First-principles data

When CaSc2Se4 (P2/m) is calculated with r2SCAN+rVV10, the mean atomic volume is 25 Å³/atom. When KNO (P2_1/m) is calculated with r²SCAN, the mean atomic volume is 17 Å³/atom. When Ca3Cu2S2F4 (I4/mmm) is calculated with optB86b-vdW, the mean atomic volume is 15 Å³/atom. When fluorite-type EuCl2 is calculated with r2SCAN+rVV10, the mean atomic volume is 27 Å³/atom. When LaRu2Ga2B (P4/mmm) is calculated with r²SCAN, the mean atomic volume is 17 Å³/atom. We ran r²SCAN on Mg3Tl (I4/mmm) and found that its mean atomic volume is 23 Å³/atom. We ran r2SCAN+U on Cs2KSbF6 (R3m) and found that its mean atomic volume is 21 Å³/atom. When K2Pt2B (Fd-3m) is calculated with PBEsol, the mean atomic volume is 21 Å³/atom. When NaWO3(OH)·H2O (P2_1) is calculated with r2SCAN+rVV10, the mean atomic volume is 10 Å³/atom. When cubic K2SnCl6 is calculated with r2SCAN+rVV10, the mean atomic volume is 27 Å³/atom. Experimentally, K2SnCl6 (Fm-3m) has a volume of 27.45 Å³/atom (diffraction). We ran r2SCAN+rVV10 on Ca(OH)I (P6_3mc) and found that its mean atomic volume is 19 Å³/atom. We ran r2SCAN+rVV10 on CsNb2ReSe6 (P-6) and found that its mean atomic volume is 28 Å³/atom. We ran r²SCAN on C49 TiGe2 and found that its mean atomic volume is 16 Å³/atom. In the lab, TiGe2 (Fddd) shows a volume of 15.97 Å³/atom (diffraction). We ran r²SCAN on ThCl (P4/nmm) and found that its mean atomic volume is 29 Å³/atom. When HgBr2 (Cmc2_1) is calculated with r2SCAN+D4, the mean atomic volume is 33 Å³/atom. Experimentally, HgBr2 (Cmc21) has a volume of 32.73 Å³/atom (diffraction). We ran r²SCAN on In3Sn (P4/mmm) and found that its mean atomic volume is 27 Å³/atom.